DFT results

1. PbCsBrCl$_2$ (Pmn2$_1$, No. 31): DFT (LDA) average volume per atom 32 Å3/atom
2. SnTiS$_2$Se$_2$ (C2/m, No. 12): DFT (LDA) average volume per atom 21 Å3/atom
3. Hf2ZrCN2 (I4/mmm): DFT-PBE average volume per atom 12 Å3/atom
4. rhombohedral Bi (R-3m): PET-OMat-S (machine-learned potential) average volume per atom 37 Å3/atom [experiment: volume 35.38 Å³/atom (diffraction)]
5. Th-Cu compound Th$_2$Cu (I4/mcm, No. 140): DFT-PBEsol average volume per atom 24 Å3/atom [experiment: volume 26.00 Å³/atom (diffraction)]
6. Tc-Ni compound Tc$_3$Ni (Pm-3m, No. 221): DFT-r2SCAN average volume per atom 13 Å3/atom
7. hafnium zirconium titanium oxide (HfZr$_2$TiO$_8$) (Amm2, No. 38): DFT-PBEsol average volume per atom 11 Å3/atom
8. bcc Sn: DFT-PBEsol average volume per atom 26 Å3/atom [experiment: Sn (I41/amd): volume 27.05 Å³/atom (diffraction)]
9. β-Li$_3$PO$_4$: DFT-r2SCAN average volume per atom 10 Å3/atom [experiment: volume 9.72 Å³/atom (diffraction)]
10. Hg$_5$Zn$_4$S$_3$Te$_6$ (P1, No. 1): DFT-r2SCAN average volume per atom 29 Å3/atom
11. HfTaNbVC4 (R3m): SevenNet-0 (machine-learned potential) average volume per atom 11 Å3/atom
12. hafnium zirconium titanium nitride (HfZrTiN$_3$) (Imm2, No. 44): PET-OMAD-S (machine-learned potential) average volume per atom 11 Å3/atom
13. potassium lithium niobium oxide (KLi$_4$NbO$_5$) (P-1, No. 2): SevenNet-0 (machine-learned potential) average volume per atom 11 Å3/atom
14. Al$_4$Ga$_2$As$_3$Sb$_3$ (Pm, No. 6): PET-OMat-S (machine-learned potential) average volume per atom 27 Å3/atom
15. Hf$_3$C$_2$N (I4/mmm, No. 139): PET-MAD-S 1.6 (machine-learned potential) average volume per atom 12 Å3/atom
16. InGaPAs (R3m): WC average volume per atom 25 Å3/atom
17. hexagonal La$_2$O$_3$ (P-3m1, No. 164): DFT-PBE average volume per atom 17 Å3/atom [experiment: La2O3 (Ia-3): volume 18.62 Å³/atom (diffraction)]
18. HfTi$_2$CN$_2$ (Imm2, No. 44): PET-MAD-S 1.6 (machine-learned potential) average volume per atom 11 Å3/atom
19. InSbTe$_3$ (C2/m, No. 12): PBE+D3(BJ) average volume per atom 31 Å3/atom
20. rock-salt YbO: DFT-PBE (remark: doubtful) average volume per atom 14 Å3/atom [experiment: volume 14.35 Å³/atom (diffraction)]
21. B2 AlCo: PET-MAD-S 1.6 (machine-learned potential) average volume per atom 11 Å3/atom
22. Ir-Pt compound IrPt$_3$ (P4/mmm, No. 123): PET-OMat-S (machine-learned potential) average volume per atom 15 Å3/atom
23. magnesium aluminum nitride (Mg$_3$Al$_2$N$_4$) (C2/c, No. 15): DFT-PBEsol average volume per atom 11 Å3/atom
24. tetragonal GaAgS$_2$: r2SCAN+D4 average volume per atom 21 Å3/atom [experiment: volume 21.15 Å³/atom (diffraction)]